First-principles data

crystal; symmetry; system; functional; remark; ΔE_f [eV atom⁻¹]; experiment
In1 Se1; -; nanosheet; LDA; doubtful: it includes the strain energy of another functional's geometry; -0.4; -
orthorhombic As2 Bi2 Nb3 Ta1; Pmm2; -; PBEsol; -; -0.1; -
Cu2SnS3; Cc; -; revPBE+D3; -; -0.4; formation enthalpy = -264 kJ/mol (from its formation enthalpy from sulphides)
orthorhombic Bi1 Cd1 Sb1 Sn1; Pmm2; -; LDA; doubtful: it includes the strain energy of another functional's geometry; 0.1; -
tetragonal Hf2 O6 Sn1 Sr1; P4/mmm; -; WC; doubtful: it includes the strain energy of another functional's geometry; -3.1; -
monoclinic Hf1 Mo1 Si6 Zr1; P2; -; PBEsol; -; -0.6; -
tetragonal Co2 O5 Sr2; P4/mmm; spin-polarized, FM; PBE; -; -1.8; -
orthorhombic Br1 Cs1 I5 Rb1 Sn1; Imm2; -; RPBE; doubtful: it includes the strain energy of another functional's geometry; -1.0; -